{"compound": "In3BP4", "space_group": "P-43m", "system": "P = 1 GPa", "method": "HSE06@PBE", "computed E_g (direct) [eV]": 1.736}
{"compound": "Sb2Te3", "system": "sheet", "method": "BLYP", "computed E_g (direct) [eV]": 1.041}
{"compound": "W2Mo2SSe7", "space_group": "P3m1", "method": "PBE0@PBE", "computed E_g (direct) [eV]": 2.141}
{"compound": "In2GaAlS6", "space_group": "Cm", "method": "PBE+D3", "computed E_g (direct) [eV]": 1.260}
{"compound": "GeSb2S4", "space_group": "R3m", "method": "GW (G0W0 from PBEsol)", "remark": "doubtful: the step to a band edge, which was taken from another method's bands, may not hold here", "computed E_g (direct) [eV]": 0.288}
{"compound": "cubic Ba2BiTaO6", "space_group": "Fm-3m", "system": "+1% uniaxial strain along [001]", "method": "HSE06@PBE", "computed E_g (direct) [eV]": 3.856, "expt.": "Ba2BiTaO6 (R-3): band gap = 3.2 eV (film, 40 nm, optical absorption)"}
{"compound": "BiAlO3", "space_group": "R3c", "system": "using the BiFeO3 cell parameters", "method": "PBEsol", "computed E_g (direct) [eV]": 3.069}
{"compound": "cubic KTaO3", "system": "(001) plane strained biaxially by -1.2%", "method": "GW (G0W0 from LDA)", "computed E_g (direct) [eV]": 4.350, "expt.": "unstrained KTaO3 (Pm-3m): smallest direct gap = 4.15 eV (295 K, spectroscopic ellipsometry)"}
{"compound": "rock salt RbBr", "method": "HSE06", "computed E_g (direct) [eV]": 5.560, "expt.": "band gap = 7.4 eV (rocksalt)"}
{"compound": "Ge2BiSb3Te8", "space_group": "Pm", "method": "HSE06@PBE", "remark": "doubtful: the step to a band edge, which was taken from another method's bands, may not hold here", "computed E_g (direct) [eV]": 0.493}
{"compound": "Sr2ScNbO6", "space_group": "Amm2", "system": "-1.5% biaxial strain in the (010) plane", "method": "HSEsol", "computed E_g (direct) [eV]": 2.691}
{"compound": "CsCl-type CsBr", "space_group": "Pm-3m", "method": "PBE0@PBE", "computed E_g (direct) [eV]": 6.167, "expt.": "band gap = 7.3 eV"}
{"compound": "ordered Ge0.5Si2.5N4", "space_group": "I-4", "system": "(110) plane strained biaxially by +1%", "method": "PBEsol+D3(BJ)", "computed E_g (direct) [eV]": 3.447}
{"compound": "Ga5AlP6", "space_group": "Pm", "system": "(001) plane strained biaxially by -3%", "method": "HSE06@PBE", "computed E_g (direct) [eV]": 1.895}
{"compound": "Ga4AlP4As", "space_group": "Imm2", "system": "+1.6% biaxial (001) strain at constant perpendicular cell length", "method": "PBEsol", "computed E_g (direct) [eV]": 1.288}
{"compound": "CaI2", "space_group": "Pnnm", "system": "+1.6% strain applied along the [010] axis", "method": "GW (G0W0 from PBE)", "computed E_g (direct) [eV]": 5.474}